Simulation summary

BiGa2O5 in Pnnm by r2SCAN+rVV10 -> cell volume per atom 11.4 Å³ per atom
Pt2CrO7 in P6_3mc, No. 186 by r2SCAN+rVV10 -> cell volume per atom 13.7 Å³ per atom
TcMn2C in P6_3/mmc, No. 194 by r2SCAN meta-GGA -> cell volume per atom 11.0 Å³ per atom
CuCoAsO5 in P2_1/c, No. 14 by r2SCAN+U+rVV10 -> cell volume per atom 9.2 Å³ per atom
BaIn2Ge6As2 in P6_3/mmc, No. 194 by r2SCAN meta-GGA -> cell volume per atom 26.1 Å³ per atom
Lu2RuO5 in P2_1/c, No. 14 by r2SCAN meta-GGA -> cell volume per atom 12.0 Å³ per atom
LaAuRuO4 in Pmc2_1, No. 26 by r2SCAN+U -> cell volume per atom 14.7 Å³ per atom
Fr2SrCdAt6 in P2_1/c, No. 14 by r2SCAN+rVV10 -> cell volume per atom 49.0 Å³ per atom
NiPt7 in Fm-3m, No. 225 by r2SCAN meta-GGA -> cell volume per atom 14.9 Å³ per atom
In2Ta2O5 in Immm, No. 71 by r2SCAN meta-GGA -> cell volume per atom 18.1 Å³ per atom
ZnTe in P6422 by HSE06+D3 -> cell volume per atom 24.7 Å³ per atom [experiment: ZnTe (F-43m): volume 28.22 Å³/atom (diffraction)]
Cu(OH)Br in P2_1/c, No. 14 by HSE06+D3 -> cell volume per atom 14.6 Å³ per atom